Computed values

HSE06 run on NaSnCl₃ (P1), keeping the AgSnCl₃ lattice finished: calculated electronic band gap = 3.69 eV
r²SCAN run on B₂SbAs (P-4m2) finished: electron band mass = 0.32 m0
GGA-PBEsol run on Fe₃Ni (Immm) finished: volume per atom = 11.1 Å³/atom
HSE06 run on Ruddlesden-Popper Ba₂SnO₄ (I4/mmm), applied [110]–[001] shear of +3% finished: calculated electronic band gap = 4.44 eV
WC run on NiGaO3 (P63/mmc), on the lattice of MnGaO3 finished: calculated electronic band gap = 0.00 eV
LDA run on SrVCoP₂ (I-4m2) (remark: doubtful: it includes the strain energy of another functional's geometry) finished: E_form = -0.92 eV atom⁻¹
r²SCAN run on AgGaTe₂ (R3m) finished: volume per atom = 31.3 Å³/atom; vs measured: AgGaTe2 (I-42d): volume = 29.51 Å³/atom (diffraction)
MACE-MPA-0 (machine-learned potential) run on TlPtBiO₆ (P312) finished: compression modulus = 85 GPa